DFT (PBEsol) gives the (001) surface of SnZnSi2O6 (space group C2/c) (5.1 Å film) an electron affinity of 2.84 eV.
r2SCAN meta-GGA predicts that a neutral gold antisite on the magnesium site (next to 3 Au and 9 Mg) in Mg5Au (space group R32) (supercell size: 24 atoms) has a mean outward shift of the defect site's first shell of neighbours of -0.038 Å and a largest shift of a host atom of 0.284 Å.
DFT (PBEsol) gives a neutral interstitial lithium atom in cubic spinel CoV2O4 (28 atoms per supercell, pure elements as reference) (remark: doubtful) a formation energy of 0.30 eV.
r2SCAN meta-GGA predicts that a (010) slab of CdSb (space group Pbca) (t_film = 4.1 Å) has a mean distance to the nearest neighbour of 2.782 Å, a distance between the film's outermost nuclei of 2.230 Å and a shortest distance between two atoms of 2.782 Å.
DFT (PBEsol) predicts that a (10-11) slab of Al (space group R-3m) (t_film = 5.8 Å) has a work function of 4.35 eV. Experimentally, Al (phase not stated) has a work function of 4.2 eV (average over surfaces).
MACE-MPA-0 (machine-learned potential) gives ScInAl2O6 (space group Cm) a highest zone-centre vibration of the computed cell of 712.5 cm⁻¹.
DFT (PBE) predicts that a (110) slab of monoclinic GaAlO3 (space group C2/m) (t_film = 5.8 Å) (remark: doubtful: it includes the strain energy of another functional's geometry) has a surface energy of 1.21 J/m².
r2SCAN meta-GGA predicts that an antimony dopant on a tin site (next to 2 S and 4 Se) in a sheet of Sn2GeSSe5 (1/6 substitution) has a lattice constant a of 3.742 Å, a lattice constant b of 19.41 Å, a height between the outermost atoms of 3.244 Å, a mean distance from the doped site to its 6 nearest neighbours of 2.688 Å and a change in area per atom of 0.154 %.
DFT (PBE) predicts that a 2D slab of Ta2Nb2Se3STe4 has a work function of 5.10 eV.
HSE03 gives a sheet of Sn3Se4S2 an electron affinity of 5.05 eV.
DFT (PBEsol) gives a tellurium dopant on a sulfur site in shandite-type Ni3Sn2S2 (space group R-3m) (1/8 substitution) (remark: doubtful) a density of states within about 0.4 eV of the Fermi level of 0.499 states/eV per atom.
B3LYP predicts that a neutral O interstitial in Rb4GaVF12 (space group P-3m1) (36-atom cell) has a calculated widest gap near the Fermi level of 2.887 eV and a calculated gap between filled and empty levels of 2.887 eV.
DFT (PBEsol) gives Nb2O5 (space group P2/m) a volume of 13.7 Å³ per atom. Measurements on Nb2O5 (C2/c) find a volume of 11.91 Å³/atom (diffraction).
DFT (PBEsol) gives a neutral boron self-interstitial in ThRu2B2 (space group Fddd) (supercell size: 30 atoms) a density of states within about 0.4 eV of the Fermi level of 0.406 states/eV per atom.
DFT (PBEsol) gives a slab cut parallel to the (100) plane of ZrO2 (around 8 angstroms thick, outermost oxygen swapped out for sulfur) an electron affinity of 5.24 eV.
HSEsol predicts that a (11-20) slab of InAlAsSb (space group P3m1) (t_film = 6.5 Å) has a calculated smallest direct gap of 1.613 eV.